Calculations on TlMgYCl6 in P312 with PET-OMat-S (machine-learned potential) yield a modulus of rigidity (Hill average) of 7.19 GPa, a Young's modulus (Voigt–Reuss–Hill average) of 18.87 GPa, a second-order elastic constant C$_{11}$ of 36.38 GPa, a second-order elastic constant C$_{12}$ of 17.46 GPa, a second-order elastic constant C$_{13}$ of 11.19 GPa and a second-order elastic constant C$_{33}$ of 16.16 GPa.
Calculations on orthorhombic Ta$_{2}$O$_{5}$ in Pmmn (-1% biaxial strain in the (001) plane) with GGA-PBEsol yield a strain energy per atom of 4.278 meV atom⁻¹ and an average in-plane stress (tensile positive) of -4.991 GPa.
With r²SCAN, we obtain for orthorhombic CuGaSeTe in I2$_{1}$2$_{1}$2$_{1}$ (+1.6% biaxial strain in the (100) plane) a strain energy per atom of 3.071 meV atom⁻¹ and an average in-plane stress (tensile positive) of 1.229 GPa.
Calculations on triclinic ordered LiCaBr$_{1.5}$Cl$_{1.5}$ in P1 with r2SCAN+D3(BJ)-ATM (remark: doubtful: it includes the strain energy of another functional's geometry) yield a formation energy from the elements of -2.4 eV per atom.
With GGA-PBEsol, we obtain for MgSc2HfO6 in R3 (remark: doubtful) an average electron effective mass of 2.12 m_0.
Calculations on orthorhombic Si$_{4}$C$_{3}$Ge in Pmm2 (-1% biaxial strain in the (001) plane) with GGA-PBEsol yield a V/N of 12 Å^3/atom.
Calculations on monoclinic Mn$_{6}$Bi$_{3}$Se$_{2}$S in C2/m with r²SCAN (remark: not the ground state) yield a V/N of 22 Å^3/atom.
Calculations on rhombohedral SrS in R3m with HSE yield a calculated E$_{gap}$ of 3.6 eV. In the lab, SrS (Fm-3m) shows a band gap of 4.1 eV.
Calculations on B4P3N in Imm2 (+3% biaxial strain in the (010) plane, other dimensions held) with v2-sregTM yield a calculated min. direct gap of 0.818 eV.
With WC, we obtain for Sr2AuO2F in R-3m (remark: doubtful) an average electron effective mass of 0.87 m_0.
With GGA-PBEsol, we obtain for tetragonal YScCu$_{6}$ in P4/mmm a lowest zone-center optical phonon frequency (negative if imaginary) of -55.67 cm-1.
With PBEsol+SOC, we obtain for FrRuF6 in R-3 a calculated E$_{gap}$ of 1.2 eV.
With HSE, we obtain for cubic RhCu$_{2}$Al in F$\bar{4}$3m a N(E) within ~0.2 eV of E$_{F}$ of 0.301 states/eV per atom and a mean Fermi velocity ⟨v$_{F}$⟩ of 9.354 10⁵ m/s.
Calculations on tetragonal ordered Sc$_{0.2}$In$_{0.8}$N in I4/m with r²SCAN yield a V/N of 12 Å^3/atom.
With GGA-PBEsol, we obtain for trigonal Ba$_{2}$CoZnO$_{2}$Se$_{2}$ in P3m1 (remark: not the ground state) a second-order elastic constant C$_{44}$ of 29.32 GPa, a highest spin moment of any atom of 2.155 Bohr magnetons, a Voigt-Reuss-Hill Poisson ratio ν$_{VRH}$ of 0.306, a longitudinal sound velocity v$_{l}$ (polycrystalline) of 4.081 km s⁻¹, a transverse acoustic velocity v$_{T}$ in polycrystalline form of 2.159 km s⁻¹ and a Debye temperature derived from elastic moduli of 257.4 K.
Calculations on triclinic ordered KCaI$_{2.5}$Br$_{0.5}$ in P1 with r2SCAN+rVV10 yield a V/N of 42 Å^3/atom.
With r²SCAN, we obtain for Y4N3 in Pm-3m a total EPC strength λ of 0.322 and an electron mean free path at room temperature of 6.054 nm.
With TASK, we obtain for trigonal ScInW$_{2}$O$_{8}$ in P$\bar{3}$m1 a calculated E$_{gap}$ of 4.1 eV.
With GGA-PBEsol, we obtain for tetragonal YTeI in P4/nmm an orientationally averaged effective hole mass (harmonic average) of 0.354 m_0, a modulus of rigidity (Hill average) of 8.48 GPa, a Young's modulus (Voigt–Reuss–Hill average) of 24.14 GPa, a second-order elastic constant C$_{11}$ of 63.03 GPa and a second-order elastic constant C$_{12}$ of 54.40 GPa.
Calculations on A15 Nb$_{3}$In (at 6 GPa) with AM05 yield a V/N of 18 Å^3/atom. Experiment gives Nb3In (Pm-3n) at ambient pressure a volume of 18.64 Å³/atom (diffraction).
Calculations on tetragonal CaY$_{2}$AlO in P4/mmm with SevenNet-0 (machine-learned potential) yield a formation energy from the elements of -1.4 eV per atom.
With LDA, we obtain for orthorhombic Cu$_{2}$SiS$_{3}$ in Cmc2$_{1}$ a calculated min. direct gap of 1.372 eV. Experimentally, Cu2SiS3 (Cc) has a band gap of 2.56 eV (powder).
With WC, we obtain for Y4InZn in P4/mmm a formation energy from the elements of -0.3 eV per atom.
Calculations on monoclinic ordered AgGaS$_{1.5}$Te$_{0.5}$ in C2 (-1.5% biaxial strain in the (010) plane) with HSE yield a unit-cell parameter a of 12.00 angstrom, a length of lattice vector b of 5.945 angstrom, a lattice parameter c of 5.956 angstrom, a density ρ of 5.105 g/cm^3, an average nearest-neighbour interatomic distance of 2.394 angstrom and a smallest first-neighbour distance of silver of 2.545 angstrom.
With PET-OMat-S (machine-learned potential), we obtain for tetragonal SrCuPtGa$_{2}$ in I$\bar{4}$m2 a V/N of 20 Å^3/atom.
With WC, we obtain for trigonal CsKTiF$_{6}$ in P312 (on the lattice of CsKZrF6) a calculated min. direct gap of 5.082 eV.
With LDA, we obtain for monoclinic MgWS$_{4}$ in C2/c (remark: doubtful: it includes the strain energy of another functional's geometry) a formation energy from the elements of -0.8 eV per atom.
Calculations on weberite-type La3TaO7 in Cmcm (-3% uniaxial strain along [010]) with GGA-PBEsol yield a V/N of 14 Å^3/atom.
With GGA-PBEsol, we obtain for Cs2Zn2SnTe4 in C2/m (remark: doubtful) an ε$_{∞}$ (isotropic average) of 8.734 and a directionally averaged long-wavelength refractive index of 2.955.
With rSCAN, we obtain for Hf2Pd3Pt3 in Fmmm (remark: doubtful: it includes the strain energy of another functional's geometry) a mixing enthalpy with respect to Pm$\bar{3}$m HfPd$_{3}$ and Pm$\bar{3}$m HfPt$_{3}$ of -28.52 meV atom⁻¹.
Calculations on MgZn2SSe2 in Imm2 with r²SCAN yield a calculated E$_{gap}$ of 2.4 eV.
With HSE, we obtain for monoclinic KAgZn$_{3}$S$_{4}$ in Cm a formation energy from the elements of -0.8 eV per atom.